Simulation summary

| Crystal | Space group | measured | Functional | Volume [Å³/atom] |
|---|---|---|---|---|
| Na₃FeAs₂ | Ibam, no. 72 | - | r²SCANh | 23.1 |
| GaTiO₃ | Pbam, no. 55 | - | r²SCAN+U | 10.8 |
| Cd2Mn3O8 | C2/m | volume = 11.22 Å³/atom (diffraction) | r2SCAN meta-GGA | 11.2 |
| RuSiO₄ | C2/m, no. 12 | - | r2SCAN meta-GGA | 9.1 |